DFT results

ordered Pb2ZnS1.5Se1.5 (space group P3m1) by DFT-r2SCAN => average high-frequency dielectric constant 6.944, n_∞ (orientational average) 2.635
Ba2AgCuTe2F2 (space group P-4m2), at 2 GPa by DFT-PBEsol (remark: doubtful) => average high-frequency dielectric constant 6.923, n_∞ (orientational average) 2.631
Rb2AsBr5 (space group I4mm) by BLYP => average high-frequency dielectric constant 3.075, n_∞ (orientational average) 1.754, double refraction (n_e − n_o) -0.183
ilmenite-type calcium metaplumbate (space group R-3) by DFT (LDA) => average high-frequency dielectric constant 4.762, n_∞ (orientational average) 2.182, double refraction (n_e − n_o) -0.172, lowest zone-center optical phonon frequency (negative if imaginary) 105.2 1/cm
ordered SrS0.25Se0.75 (space group Pmmm) by r2SCAN+D3(BJ)-ATM => average high-frequency dielectric constant 4.616, n_∞ (orientational average) 2.148
gamma-TaNO by AK13 => average high-frequency dielectric constant 6.593, n_∞ (orientational average) 2.568
Bi2O3 (space group P-421c) by DFT-r2SCAN => average high-frequency dielectric constant 5.717, n_∞ (orientational average) 2.391, double refraction (n_e − n_o) 0.028 [experiment: Bi2O3 (monoclinic, P21/c): refractive index = 2.45 (at 589 nm, only one index listed)]
SnC (space group P3m1) by DFT-r2SCAN (remark: doubtful) => average high-frequency dielectric constant 9.360, n_∞ (orientational average) 3.059
ordered In0.5Al0.5P (space group I-42d) by BLYP => average high-frequency dielectric constant 9.672, n_∞ (orientational average) 3.110 [experiment: In0.5Al0.5P (alloy, F-43m): refractive index = 2.9251 (film, at 1735.21 nm, spectroscopic ellipsometry at 1.735 µm)]
Ga4AlN5 (space group I-4) by DFT-PBEsol => average high-frequency dielectric constant 5.640, n_∞ (orientational average) 2.375, double refraction (n_e − n_o) -0.001 [experiment: Al0.2Ga0.8N (alloy, P63mc): electronic permittivity = 4.77 (film, in the basal plane, infrared reflectance fit)]
potassium carbodiimide (space group C2/m) by DFT-PBEsol => average high-frequency dielectric constant 2.783, n_∞ (orientational average) 1.668
NaLiZrSe3 (space group C2/m) by DFT-PBEsol (remark: doubtful) => average high-frequency dielectric constant 8.457, n_∞ (orientational average) 2.908